Calculated properties

## monoclinic C10H4N4S4 (P2_1/c)
rVV10 results
calculated smallest direct gap: 1.501 eV
lab value: optical gap 2.61 eV (powder, diffuse reflectance)

## orthorhombic MoNbTi2S8 (Pmm2)
optB88-vdW results
density of states within about 0.4 eV of the Fermi level: 0.499 states/eV per atom

## tetragonal HfCe2N2S2 (I4/mmm)
DFT-PBEsol results
net magnetic moment: 0.27 μB/atom

## monoclinic NbCuO3 (P2_1/c), (001) plane strained biaxially by +1%
DFT-r2SCAN results
longest distance from O to its first shell of neighbours: 2.136 Å
strain normal to the (001) plane: -1.317 %

## TaAs (Fm-3m)
SOGGA11 results
density of states within about 0.2 eV of the Fermi level: 0.826 states/eV per atom
mean Fermi velocity: 6.109 10⁵ m/s
shear modulus (Hill average): 53.79 GPa
Young's modulus (Hill average): 144.5 GPa
elastic constant C11: 347.2 GPa
elastic constant C12: 56.26 GPa

## Ni2AgIn4 (R-3m)
MACE-MPA-0 (machine-learned potential) results
volume: 20.7 Å³/atom

## Pb2FeMoO6 (P4/mmm)
PET-OMat-S (machine-learned potential) results
lowest optical phonon at the zone centre (negative if imaginary): -553.3 cm⁻¹

## Nb4RuCo4Ni (P4/mmm)
DFT-PBEsol results
calculated band gap: 0.00 eV

## orthorhombic Au4Ag3InCo2 (Amm2)
r2SCAN+rVV10 results
remark: not the ground state; doubtful: it includes the strain energy of another functional's geometry
formation energy: 0.04 eV/atom

## BaSrLaTaO6 (Cm)
DFT-HSE06 results
calculated band gap: 5.19 eV

## Ga7N2P5 (I-4m2)
PET-OMat-S (machine-learned potential) results
formation energy: -0.29 eV/atom

## LaCuZnGe2 (I-4m2)
vdW-DF-C09 results
remark: without LO-TO splitting
highest zone-center phonon frequency: 246 cm-1